C16H4N4Cl4 (P-1): calculated and measured properties

Volume
- calculated, rVV10: 12.4 Å³/atom
- calculated, HSE06+D3(BJ): 12.78 Å³/atom
- calculated, HSE06+D3: 13.16 Å³/atom
- calculated, PET-OMAD-S+D3(BJ) (machine-learned potential): 12.26 Å³/atom
- calculated, r²SCAN+rVV10: 12.27 Å³/atom
- calculated, CHGNet 0.3.0+D3(BJ) (machine-learned potential): 11.99 Å³/atom
- calculated, r²SCAN+D3(BJ)-ATM: 12.68 Å³/atom
- calculated, r²SCAN+D3(BJ): 12.51 Å³/atom
- experiment: 12.89 Å³/atom (296 K, diffraction)